DFT results

Q: What does GGA-PBEsol give for L12-ordered Fe$_3$Pt?
A: The net spin moment is 1.97 Bohr magnetons per atom.
As measured, Fe0.75Pt0.25 (alloy, Fm-3m) has a saturation moment per atom of 2.2 μB (magnetization).

Q: What does HSE06 hybrid DFT give for cubic Cs2H6Mn (Fm-3m)?
A: The net spin moment is 0.33 Bohr magnetons per atom.

Task: estimate the DFT-LDA result for the (110) surface of CoNiAl2 (P4/mmm) (6.1 Å film).
Answer: net spin moment 0.00 Bohr magnetons per atom

Task: estimate the r2SCAN meta-GGA result for the (11-20) surface of PdNi$_2$ (P-3m1) (thickness t = 6.6 Å).
Answer: net spin moment 0.67 Bohr magnetons per atom

Task: estimate the GGA-PBE result for HfTaTi$_2$O$_8$ (Cmm2).
Answer: net spin moment 0.08 Bohr magnetons per atom

Q: What does r2SCAN meta-GGA give for H4MnO2Br2 (C2/m) (remark: not the ground state)?
A: The net spin moment is 0.56 Bohr magnetons per atom.

Task: estimate the GGA-PBE result for PdFe3 (Fm-3m).
Answer: net spin moment 2.18 Bohr magnetons per atom

Q: What does DFT-LDA give for a slab model of the (110) surface of cobalt (thickness ≈ 9 Å, Ni substituted for the outermost Co)?
A: The net spin moment is 1.36 Bohr magnetons per atom.

Task: estimate the GGA-PBE result for YCo5 (P6/mmm).
Answer: net spin moment 1.14 Bohr magnetons per atom
When it is measured, the saturation moment per atom is 1.32 μB (0 K).

Task: estimate the GGA-PBE result for FeCo$_3$ (P4/mmm).
Answer: net spin moment 1.90 Bohr magnetons per atom

Q: What does HSE06@PBE give for Rb4MoS4 (P-43m)?
A: The net spin moment is 0.22 Bohr magnetons per atom.

Task: estimate the GGA-PBE result for a slab model of the (100) surface of MnFeGe$_4$ (thickness ≈ 9 Å).
Answer: net spin moment 0.53 Bohr magnetons per atom

Q: What does GGA-PBEsol give for Co$_2$PtAl (I4/mmm)?
A: The net spin moment is 0.67 Bohr magnetons per atom.

Q: What does DFT-LDA give for the (100) surface of Pd2Ni5 (C2/m) (8.0 Å film)?
A: The net spin moment is 0.61 Bohr magnetons per atom.

Task: estimate the DFT-LDA result for the (1 1 0) surface of CoAuCuIn (F-43m) (thickness t = 6.4 Å) (remark: doubtful).
Answer: net spin moment 0.21 Bohr magnetons per atom

Q: What does DFT-LDA give for CrGe$_2$S$_3$ (Immm)?
A: The net spin moment is 0.67 Bohr magnetons per atom.

Task: estimate the r2SCAN meta-GGA result for FeB-type MnB (Pnma).
Answer: net spin moment 1.02 Bohr magnetons per atom
In the lab, MnB (Pnma) shows a saturation moment per atom of 0.96 μB.

Q: What does DFT-LDA give for bcc iron?
A: The net spin moment is 2.16 Bohr magnetons per atom.
Measurements on it find a saturation moment per atom of 2.18 μB (mean moment per iron atom).

Task: estimate the GGA-PBE result for the (1 1 1) surface of CoCu$_2$ (Fm-3m) (thickness t = 16.0 Å) (remark: doubtful: the cells may differ in a second way, such as a distortion that only some of them made, so their differences needn't come from the stated change).
Answer: net spin moment 0.59 Bohr magnetons per atom

Q: What does GGA-PBEsol give for the (0 1 0) surface of Fe$_3$CoPdNi (Cm) (thickness t = 3.6 Å)?
A: The net spin moment is 1.97 Bohr magnetons per atom.

Q: What does GGA-PBE give for the (1 1 0) surface of Fe$_5$PtNi$_4$ (Pmmm) (thickness t = 4.2 Å)?
A: The net spin moment is 1.76 Bohr magnetons per atom.

Task: estimate the HSE03 result for VMoW2O10 (Cm).
Answer: net spin moment 0.16 Bohr magnetons per atom

Q: What does DFT-LDA give for a nanosheet of CuSn$_3$O$_4$ (I4mm) (1L)?
A: The net spin moment is 0.00 Bohr magnetons per atom.

Q: What does DFT-LDA give for Mn3VIn2B4 (Cm)?
A: The net spin moment is 0.11 Bohr magnetons per atom.

Q: What does r2SCAN meta-GGA give for the (1 1 0) surface of CrAu$_4$ (I4/m) (thickness t = 13.9 Å)?
A: The net spin moment is 0.84 Bohr magnetons per atom.

Q: What does GGA-PBE give for NiCu (Pm-3m)?
A: The net spin moment is 0.11 Bohr magnetons per atom.

Task: estimate the r2SCAN meta-GGA result for a nanosheet of VSnS$_4$ (P2/m) (1L).
Answer: net spin moment 0.17 Bohr magnetons per atom

Q: What does PBEsol+U give for CdCoC2O6 (R-3)?
A: The net spin moment is 0.30 Bohr magnetons per atom.

Task: estimate the GGA-PBEsol result for a (001) film of Fe3Ni2 (about 13 Å thick ({100} on the underlying tetragonal axes), with Co for the outermost Ni).
Answer: net spin moment 2.00 Bohr magnetons per atom

Task: estimate the GGA-PBE result for the (1 1 0) surface of L10 iron palladium (thickness t = 9.6 Å).
Answer: net spin moment 1.70 Bohr magnetons per atom

Q: What does PW91 give for MnZnPd$_2$ (Pmmm)?
A: The net spin moment is 1.10 Bohr magnetons per atom.

Q: What does r2SCAN meta-GGA give for TiCrS$_4$ (P2/m)?
A: The net spin moment is 0.36 Bohr magnetons per atom.